- Al4BiAs2Sb in R3m: PBEsol+D3(BJ)-ATM+SOC V/N 25.8 Å³/atom
- WTiO4 in Cmmm, +3.38% shear strain between [100] and [010]: PBE DOS within ~0.2 eV of EF 0.640 states/eV per atom, E_strain 1.725 meV per atom, shearing stress (τ) 1.633 GPa
- smithsonite (CO3Zn), ε_biax = -1.5% in the (10-10) plane: PBE computed band-gap energy 3.65 eV
- Pb3AsPO8 in R3m, at 2 GPa: vdW-DF-C09 (remark: doubtful) directionally averaged hole effective mass (harmonic mean) 1.605 m_e
- CMg2Na2S in P4mm: GW (G₀W₀@LDA) computed band-gap energy 1.25 eV
- wurtzite GaP: PW91 Hill shear modulus 49.76 GPa, Young's modulus E in the Hill approximation 122.2 GPa, single-crystal elastic constant C11 143.3 GPa, single-crystal elastic constant C12 43.32 GPa, single-crystal elastic constant C13 31.33 GPa; vs experiment: GaP (F-43m): shear modulus 55.3 GPa (isotropic average of measured elastic constants), Young's modulus 142 GPa
- O9PbTa2Y2 in I4/mmm, at p = 4 GPa: r2SCAN lattice parameter a 3.904 Å, cell parameter along the c axis 24.14 Å, ρ_calc 8.044 g cm⁻³, mean NN distance 2.072 Å, average distance from the Pb site to its 12 nearest neighbors 2.769 Å
- Al2BaO6Zr in P21/m: PBE computed direct gap Eg,dir 2.717 eV
- SbGa3Al2N6 in P3m1: PBE formation enthalpy -0.46 eV per atom
- Mn6ZrO8 in R-3m: r2SCAN net spin moment 0.00 μ_B/atom
- Ba3CdO9Ta2 in P-3m1: HSE06 computed direct gap Eg,dir 5.075 eV
- ordered W0.5Mo0.5Se2 in P-3m1: rev-vdW-DF2 (remark: doubtful: it includes the strain energy of another functional's geometry) formation enthalpy -0.57 eV per atom
- ordered In0.4Ga0.6P in R3m: PBEsol V/N 22.2 Å³/atom
- Si3Ge5 in Cm, +1% biaxial strain in the (001) plane: PBEsol V/N 22.1 Å³/atom
- As2CoLi2Mn in P-4m2, uniaxial strain ∥ [100]: +0.8%: PBE (remark: doubtful) cell parameter along the c axis 6.212 Å, ρ_calc 5.083 g cm⁻³, mean NN distance 2.490 Å, min. Li–1NN distance 2.684 Å, longest Li–neighbour distance in the first coordination sphere 2.835 Å, mean transverse strain ε_trans -0.173 %
- ordered MgSn0.5Si0.5N2 in C2: SevenNet-l3i5 (machine-learned potential) V/N 12.5 Å³/atom
- ordered Sn0.5Ge0.5O2 in I-4m2: r2SCAN lowest zone-centre optic mode frequency (negative when imaginary) 151.9 cm⁻¹
- zinc-blende AlN: r2SCAN bulk modulus K 213 GPa; vs experiment: AlN (wurtzite, P63mc): bulk modulus 207.9 GPa
- Al2AsB2N3 in P3m1, lattice fixed to that of Al2B2N3P: PBE+D3 DOS within ~0.4 eV of EF 0.097 states/eV per atom
- Cr2OSe in P-4m2: LDA (remark: not the ground state) formation enthalpy -0.53 eV per atom
- Cd3STe2 in Cm, at p = 1 GPa: r2SCAN longest S–neighbour distance in the first coordination sphere 2.612 Å, volumetric strain -2.079 %
- NiPt in P-3m1: LAK (remark: doubtful) V/N 14.3 Å³/atom
- ordered Mg0.8Zn0.2O in I4/m: rigid-ion Morse (force field) V/N 9.4 Å³/atom
- CN2Nb2Ti in I4mm: vdW-DF-cx DOS within ~0.2 eV of EF 0.406 states/eV per atom